First-principles data

According to GGA-PBEsol, V<sub>4</sub>Ru<sub>2</sub>N (Fd-3m) has an E<sub>form</sub> of -0.49 eV per atom.

According to r²SCAN, Ta2WOs3 (P63/mmc) has an E<sub>form</sub> of -0.11 eV per atom.

At the r²SCAN level, Ca<sub>2</sub>MnSbO<sub>6</sub> (P-1) shows a mass density of 5.01 g cm⁻³, an E<sub>hull</sub> (compound itself excluded from the hull) of 3 meV per atom and a cohesive energy of 5.19 eV per atom.

At the r²SCAN level, GdS<sub>2</sub> (P2<sub>1</sub>/c) shows an E<sub>form</sub> of -1.98 eV per atom.

According to r2SCAN+rVV10, Tl<sub>2</sub>Cu<sub>3</sub>O<sub>4</sub> (C2/m) has an E<sub>form</sub> of -0.60 eV per atom.

At the r²SCAN level, Bi<sub>2</sub>ZnSe<sub>4</sub> (Fd-3m) shows a calculated E<sub>g</sub> of 0.20 eV.

At the r2SCAN+U level, MnRuCl<sub>6</sub> (R-3) shows a highest magnetic moment on any atom of 4.44 Bohr magnetons, a net magnetization of 0.00 T and an energy advantage of parallel spin alignment over the best alternative arrangement of -4 meV per magnetic atom.

At the r²SCAN level, CsCo<sub>2</sub>S<sub>2</sub> (I4/mmm) (remark: the magnetic order is undecided) shows a highest magnetic moment on any atom of 2.22 Bohr magnetons, a net magnetization of 0.00 T, an abs((N_↑ − N_↓)/(N_↑ + N_↓)) at E<sub>F</sub> of 0.0 % and an energy advantage of parallel spin alignment over the best alternative arrangement of 0.0 meV per magnetic atom.

According to r²SCAN, Co<sub>2</sub>Al<sub>3</sub>Si<sub>3</sub> (I-4m2) has a mass density of 4.00 g cm⁻³, a cohesive energy of 4.52 eV per atom and a density of states at the Fermi level of 0.47 per eV per atom.

At the r²SCAN level, Cu<sub>4</sub>TiSe<sub>4</sub> (P-43m) shows a volume of 19.7 A^3/atom.

According to r²SCAN, Cr<sub>3</sub>GeN (P-42<sub>1</sub>m) has a highest magnetic moment on any atom of 2.51 Bohr magnetons, a net magnetization of 0.00 T and an abs((N_↑ − N_↓)/(N_↑ + N_↓)) at E<sub>F</sub> of 0.0 %.

At the GGA-PBE level, CeSmAl<sub>2</sub>O<sub>6</sub> (Pmc2<sub>1</sub>) (remark: 4f moments left out) shows a net magnetic moment μ of 0.10 μB per atom.

At the r²SCAN level, KAlGe (P4/nmm) shows a volume of 25.4 A^3/atom.

According to r²SCAN, KVP (P4/nmm) has a volume of 28.2 A^3/atom.

At the r²SCAN level, AgBiCd<sub>2</sub>Se<sub>4</sub> (P3m1) shows a mass density of 6.20 g cm⁻³, an E<sub>hull</sub> (compound itself excluded from the hull) of 59 meV per atom and a cohesive energy of 2.66 eV per atom.

At the HSE level, RbHgInF<sub>6</sub> (Pmmm) shows a calculated smallest valence-to-conduction band separation at the same k-point of 4.94 eV.

At the HSEsol level, Tl<sub>2</sub>Cu<sub>2</sub>GeTe<sub>4</sub> (Fmm2) shows a calculated E<sub>g</sub> of 0.64 eV.

At the GGA-PBE level, FeAl<sub>2</sub>O<sub>4</sub> (Fd-3m) shows a volume of 9.9 A^3/atom. Experimentally, FeAl2O4 (Fd-3m) has a volume of 9.69 Å³/atom (diffraction).

According to r2SCAN+U, AlCrCl<sub>6</sub> (R3) has a mass density of 2.57 g cm⁻³ and an E<sub>hull</sub> (compound itself excluded from the hull) of -3 meV per atom.

According to r2SCAN+U, orthorhombic BaNiO2 (Cmcm, orthorhombic) has a calculated smallest valence-to-conduction band separation at the same k-point of 2.60 eV.

At the r²SCAN level, BaCu2Cd(CN)6 (C2/m) shows a volume of 19.8 A^3/atom.

According to r²SCAN, YMnPd<sub>2</sub> (Fm-3m) has a highest magnetic moment on any atom of 4.35 Bohr magnetons, a net magnetization of 0.73 T, an abs((N_↑ − N_↓)/(N_↑ + N_↓)) at E<sub>F</sub> of 7 % and an energy advantage of parallel spin alignment over the best alternative arrangement of 20.1 meV per magnetic atom.

According to r2SCAN+U, ZnMn<sub>2</sub>(BO<sub>3</sub>)<sub>2</sub> (P2<sub>1</sub>2<sub>1</sub>2) has a net magnetic moment μ of 0.00 μB per atom.

According to r²SCAN, KB<sub>5</sub>O<sub>6</sub>(OH)<sub>4</sub> (Aea2) has an ε<sub>∞</sub> (r2SCAN) of 1.94.